Computed values

Crystal, Space group, System, Functional, Remark, Result, measured
ordered Na0.5Li0.5Se, "P3m1, trigonal", on the lattice of NaLiS2, DFT-r2SCAN, -, computed Eg 0.69 eV, -
Li3CrB2O6, "P21/c, monoclinic", -, DFT-r2SCAN, -, magnetic moment 0.25 μ_B/atom, -
Pt2Ni2GeSi3, "Pm, monoclinic", -, DFT-PBEsol, -, density ρ 10.06 g/cc; avg. NN distance rNN 2.332 Å; unit-cell parameter a 5.351 Å; lattice parameter b 3.504 Å; c-axis lattice parameter 5.849 Å; conventional-cell β 90.28 degrees, -
Al4PAs2Sb, R3m, -, DFT-PBE, -, computed smallest valence-to-conduction band gap at the same k-point 0.792 eV, -
ZrS2, -, "ultrathin sheet, +2% biaxial strain in its plane", DFT-PBE, -, elastic strain energy 8.361 meV atom⁻¹; average in-plane stress (tensile positive) 1.652 N/m, -
HfZr2O6, C2, +1.2% uniaxial strain along [100], DFT-PBEsol, -, volume per atom 24.9 Å³/atom, -
γ-CuBr, "F-43m, cubic", +2% biaxial strain in the (111) plane, DFT-PBEsol, without LO-TO splitting, maximum zone-center phonon frequency (no LO-TO splitting) 140 cm^-1, "unstrained CuBr (F-43m): highest zone-centre phonon = 135 cm⁻¹ (77 K, inelastic neutron scattering)"
ordered SnS0.5Se1.5, "Pm, monoclinic", +2.4% uniaxial strain along [001], PET-OMAD-S+D3(BJ) (machine-learned potential), -, volume per atom 22.9 Å³/atom, -
Pd2InSn, P4/mmm, -, DFT-PBEsol, -, formation enthalpy -0.48 eV atom⁻¹, -
Sc2InAlO6, "R3, rhombohedral", -, DFT-PBEsol, -, effective mass of electrons 0.50 m0, -
W3ReS8, "Pmm2, orthorhombic", -2.4% uniaxial strain along [001], r2SCAN+D3(BJ)-ATM, -, volume per atom 17.9 Å³/atom, -
rock salt CeSb, -, -2% biaxial strain in the (001) plane, SevenNet-0 (machine-learned potential), -, volume per atom 31.3 Å³/atom, -
LaNi2ZnSi, "I4mm, tetragonal", -, PET-OMat-S (machine-learned potential), -, volume per atom 17.0 Å³/atom, -
PbGe2C, "P3m1, trigonal", "-3% biaxial strain in the (0001) plane, other dimensions held", optB88-vdW, -, DOS within ~0.2 eV of EF 0.431 states/eV per atom; average Fermi velocity 5.847 10⁵ m/s, -
InI, -, sheet, HSE06@PBE, -, CBM depth below vacuum 2.47 eV, -
MnPtPdNi5, "Pmmm, orthorhombic", -, DFT-PBEsol, -, magnetic moment 0.83 μ_B/atom, -
NbMo2, "P-3m1, trigonal", -, DFT-PBEsol, -, θD from elastic constants 426.7 K, -
BaBiO2Cl, Cmcm, -, DFT (LDA), -, minimum optical phonon frequency ω_min at the Γ point (imaginary modes negative) 78.91 cm^-1, -
PdZnAl4, I422, -, DFT (LDA), -, DOS within ~0.2 eV of EF 0.365 states/eV per atom, -
Ni2AsBi, "P-6m2, hexagonal", +0.75% biaxial strain in the (0001) plane, DFT-PBEsol, -, unit-cell parameter a 3.841 Å; c-axis lattice parameter 5.148 Å; density ρ 10.13 g/cc; avg. NN distance rNN 2.466 Å; d_min(As–first shell) 2.514 Å; maximum distance from As to its first-shell neighbors 2.514 Å, -
ScAlSi2O7, C2, +1.5% biaxial strain in the (100) plane, SevenNet-l3i5 (machine-learned potential), -, elastic strain energy 3.648 meV atom⁻¹; average in-plane stress (tensile positive) 3.614 GPa, -
ordered AlP0.25As0.75, "Pmm2, orthorhombic", +1% biaxial strain in the (001) plane, r2SCAN+D3(BJ), -, hole effective mass mh* harmonically averaged over directions 0.317 m0; elastic strain energy 1.654 meV atom⁻¹; average in-plane stress (tensile positive) 1.212 GPa, -
ScInSi2O7, "C2/m, monoclinic", -, DFT-PBEsol, -, effective mass of electrons 0.49 m0, -
PdS2, Pbca, on the lattice of PdSe2, rVV10, -, computed Eg 0.00 eV, unstrained PdS2 (Pbca): band gap = 0.7 eV